Formula, Symmetry, Case, Theory, Formation energy [eV/atom], experimental value
HfMgN2, R-3m, no spin, r2SCAN, -1.7, -
NbDyO4, I4_1/a, -, r2SCAN, -3.5, -
hemimorphite (Zn4Si2O7(OH)2·H2O), -, -, r2SCAN+rVV10, -1.9, "formation enthalpy -3865 kJ/mol for Zn4Si2H4O10 (298.15 K, melt solution calorimetry)"
AuSb3, R-3m, -, r2SCAN+rVV10, 0.0, -
Li2FeGaO4, P2/m, -, r2SCAN, -2.0, -
V3PaO6, R3, -, HSE06, -3.0, -
AlAuLa, Pnma, -, r2SCAN, -0.8, -
Ta36SrBa5O96, C2, -, r2SCAN, -3.2, -
YbCeSe3, Cmcm, -, r2SCAN+rVV10, -2.1, -
LiVP4O12·6H2O, C2/c, -, r2SCAN+rVV10, -1.7, -
V4Nb4BiBa7O24, P1, -, HSE06, -2.9, -
PbS, Cmcm, -, vdW-DF3-opt2, -0.6, PbS (Fm-3m): formation enthalpy -100.4 kJ/mol (298 K)
Ag2Pt3, R-3m, -, r2SCAN, 0.0, -
Cu4K2S3, C2/m, -, r2SCAN, -0.7, -
Ti4Li2O9, P-3c1, -, HSE06, -3.0, -
ThLa4N4, R-3m, -, r2SCAN, -1.4, -
RuMnBa2O6, C2/m, -, HSE06, -2.1, -
In2Ag5O6, P-31m, -, r2SCAN, -0.8, -
Al2Fe8Si, C2/m, -, r2SCAN, -0.2, -
forsterite (Mg2SiO4), -, -, r2SCANh, -3.1, "formation enthalpy -2175.7 kJ/mol (olivine, 298.15 K)"
TlLiRb2Cl6, Fm-3m, -, r2SCAN+rVV10, -1.8, -
V3SeCl7, P3m1, -, r2SCAN, -1.5, -
Ta3Pd2, I4/mmm, -, r2SCAN, -0.3, -
Rh2BaSi2, P2_1/c, -, r2SCAN, -1.0, -